Simulation summary

formula; symmetry; system; theory; remark; magnetic moment [μB/atom]; measured
intermetallic FePt₂Pd; Pmmm; -; DFT-PBEsol; -; 0.93; -
VCr2AlO6; R3; -; BLYP; not the ground state; 0.80; -
Co₂VAsO₇; Cm; -; DFT-r2SCAN; -; 0.00; -
LiMnNbO₄ (lithium manganese niobium oxide); Imma; -; optB88-vdW; not the ground state; 0.53; -
K₂OsBr₆ (potassium osmium bromide); Fm3̄m; uniaxial strain ε = +1% along [001]; DFT-PBEsol; -; 0.22; -
Ca₂CuFeO₄ (calcium copper iron oxide); P4/mmm; (001) plane strained biaxially by +2.4%; PBE+rVV10L; -; 0.43; -
MgMn₆Ga₃As₃ (magnesium manganese gallium arsenide); P6̄m2; (0001) plane strained biaxially by +0.8%; DFT-PBE; -; 0.98; -
CoCr₂O₄ (cobalt chromium oxide); F4̄3m; -; DFT-PBE; -; 0.86; CoCr2O4 (spinel, Fd-3m): saturation moment per atom = 0.0257 μB
intermetallic FeCo₂Pd; P4/mmm; -; MS2; -; 1.65; -
VS2; Pnnm; -; DFT (LDA); -; 0.23; -
intermetallic FeCoPtNi; Pm; uniaxial strain ε = -0.75% along [100]; DFT-PBEsol; -; 1.31; unstrained Fe0.25Co0.25Ni0.25Pt0.25 (alloy, Fm-3m): saturation moment per atom = 1.464 μB (magnetization isotherm at 50 K)
CoCl₂ (cobalt chloride); C2/m; -; DFT-HSE06; not the ground state; 0.00; -
H₄MnO₂Cl₂; C2/m; -; PBE+U; -; 0.56; -
NaFe₂S₄ (sodium iron sulfide); P2/m; -; DFT-HSE06; -; 0.43; -
intermetallic Mn₂NiSn; Ama2; -; DFT-PBEsol; -; 1.19; Mn2NiSn (alloy, Fm-3m): saturation moment per atom = 0.7 μB (3 K, SQUID M(H) extrapolated from 7 T to zero field)
VNbO₄ (vanadium niobium oxide); Cmmm; (010)-layered antiferromagnetic order; HSE03; -; 0.00; -
intermetallic Fe₂CoPd; P4/mmm; biaxially strained by -1.5% in the (001) plane, cell otherwise fixed; DFT-PBEsol; -; 1.87; -
V2Ni2AgO8; P21/c; -; PBE+U; -; 0.39; -
intermetallic PdNi; Pmmn; (010)-layered antiferromagnetic order; DFT-PBE; -; 0.00; -
Cu₂CoSiS₄; I4̄2m; under 5 GPa pressure; DFT-PBEsol; -; 0.00; -
body-centered cubic Ni; -; -; DFT-PBEsol; -; 0.52; Ni (bcc, Im-3m): saturation moment per atom = 0.52 μB (film, grown on GaAs(100), thickness up to 3.5 nm)
intermetallic Ni₂CoPtAl₄; P4/mmm; at the lattice parameters of Ru₂CoPtAl₄; r²SCAN+rVV10; -; 0.09; -
MgCoO2; Pmc21; -; DFT-PBEsol; not the ground state; 0.75; -
FePb₃S₄ (iron lead sulfide); Cmmm; -; DFT-PBE; -; 0.50; -